DFT results

ordered InBr0.8I0.2 (space group C2/m, #12), [001], [010] shear strain component = +1.2% / WC / energy difference ΔE with respect to the unstrained lattice 0.241 meV atom⁻¹ / shearing stress (τ) 0.183 GPa
β-USi2, (10-10) plane strained biaxially by +3% / LDA / volume 17.5 A^3/atom; vs experiment: unstrained USi2 (P6/mmm): volume = 20.08 Å³/atom (diffraction)
AuAlSnSe4 (space group I-4, #82) / PET-MAD-S 1.6 (machine-learned potential) / C44 0.60 GPa / isotropic Poisson ratio (VRH) 0.427
Lu2C (space group R-3m, #166), cell parameters taken from Y2C / HSE06 / Debye temperature from elastic constants 246.2 K
β-acetonitrile (C2H3N) (space group Cmc21), +3% uniaxial strain along [010] / M06 / calculated energy band gap 8.93 eV
SnGeSe2 (space group R-3m), +3% uniaxial strain along [11-20] / PET-OMat-S (machine-learned potential) / energy difference ΔE with respect to the unstrained lattice 3.418 meV atom⁻¹ / uniaxial stress σ (positive in tension) 1.468 GPa
CoCl3 (space group R-3) / rev-vdW-DF2 / lattice parameter a 5.726 angstrom / density 3.464 g/cm³ / average nearest-neighbor distance ⟨dNN⟩ 2.239 angstrom
Pt5PdS12 (space group C2/m, #12), uniaxial strain ∥ [100]: +1.6%, transverse dimensions constant / r²SCAN+D3(BJ) / energy difference ΔE with respect to the unstrained lattice 2.711 meV atom⁻¹ / uniaxial stress σ (positive in tension) 2.929 GPa
Zr4HfAlN6 (space group C2/m, #12), (001) plane strained biaxially by +1% / r2SCAN / largest Zr–ligand distance in the first coordination shell 2.547 angstrom / strain along the (001) plane normal -0.631 %
Ag6SnSO8 (space group I4_1/amd, #141) / MACE-MPA-0 (machine-learned potential) / volume 15.3 A^3/atom
VSn2S6 (space group R-3, #148) / HSE06+D3(BJ) / volume 20.1 A^3/atom
Cu2HfSSe2 (space group C2/m, #12) / r2SCAN / E_f -0.93 eV/atom